Mn4Pt2CuAu (space group C222) / r2SCAN meta-GGA / ρ_calc 12.35 g/cc / mean nearest-neighbour (NN) spacing 2.655 Å / lattice parameter a 5.373 Å / unit-cell parameter b 8.088 Å / length of lattice vector c 5.387 Å / average Au-site bond length (12 nearest neighbors) 2.759 Å
tetragonal Ti3Co4 (space group I4/mmm, #139) / r2SCAN meta-GGA / volume per atom 13 Å³ per atom
LaY2Co4Ga2 (space group C2/m) / DFT (PBEsol) (remark: doubtful: the average over energy may be far from the value at the Fermi level itself, and can even change the other way) / near-Fermi-level density of states (DOS, window half-width ≈ 0.2 eV) 0.912 states/eV per atom
NpSbTe (space group P4/nmm) / HSE06 hybrid DFT / volume per atom 29 Å³ per atom
monoclinic C2Br6Zn (space group P2_1/c, #14), under 2 GPa / HSE06+BSE / ground-state direct-exciton binding energy 1.052 eV / first bright exciton energy E_X 2.592 eV
orthorhombic Mo2CuCo5 (space group Amm2, #38) / MACE-MPA-0 (machine-learned potential) (remark: without LO-TO splitting) / ω_max(Γ) 258 cm^-1
tetragonal CrPt5P (space group P4/mmm, #123) / MACE-MPA-0 (machine-learned potential) / single-crystal elastic constant C44 56.05 GPa / VRH Poisson's ratio 0.357 / speed of sound (longitudinal, polycrystalline) 4.358 km s⁻¹ / transverse wave speed c_T in a polycrystalline solid 2.056 km s⁻¹ / θ_D^el 277.8 K
C5H6N4S (space group P21) / r²SCAN+D3(BJ) / volume per atom 10 Å³ per atom
tetragonal MgCoGe (space group P4/nmm, #129) / DFT (PBEsol) / near-Fermi-level density of states (DOS, window half-width ≈ 0.2 eV) 0.600 states/eV per atom / VRH shear modulus G 51.52 GPa / Hill-averaged Young's modulus 132.0 GPa / single-crystal elastic constant C11 177.1 GPa / single-crystal elastic constant C12 63.77 GPa / single-crystal elastic constant C13 64.78 GPa
orthorhombic GeBi3O7 (space group C222_1, #20) / r2SCAN meta-GGA / formation energy from the elements -1.3 eV/atom
tetragonal Gd2InO2 (space group I4/mmm, #139) / HSE06 hybrid DFT / net spin moment 2.9 μ_B/atom
CoRu2Ag (space group P4/mmm) / DFT (PBEsol) / formation energy from the elements 0.4 eV/atom
B19 TiPt (space group Pmma, #51), uniaxial strain ε = +3% along [010] / PBEsol+DMFT / largest local d moment surviving at long times in the paramagnet 0.243 μB / highest instantaneous on-site magnetic moment of the d electrons 1.618 μB / m*/m_band 1.222
monoclinic Pb4BiSbBr2 (space group P2/m, #10) / PET-OMat-S (machine-learned potential) / VRH shear modulus G 11.24 GPa / Hill-averaged Young's modulus 30.03 GPa / VRH Poisson's ratio 0.336 / speed of sound (longitudinal, polycrystalline) 2.422 km s⁻¹ / transverse wave speed c_T in a polycrystalline solid 1.203 km s⁻¹ / θ_D^el 122.6 K
BeO (space group P42/mnm), +3% biaxial strain in the (100) plane, other dimensions held / HSE06 hybrid DFT / computed smallest valence-to-conduction band gap at the same k-point 8.604 eV / harmonic mean of the directional hole effective masses 1.244 m_e / median optical transition energy 15.89 eV / elastic strain energy 19.63 meV/atom / avg. in-plane stress (+ = tension) 14.35 GPa [measured: unstrained BeO (wurtzite, P63mc): band gap 10.6 eV]
monoclinic AuInGeSe2S2 (space group C2, #5), uniaxial strain ε = +1.6% along [100] / HSE06 hybrid DFT / volume per atom 25 Å³ per atom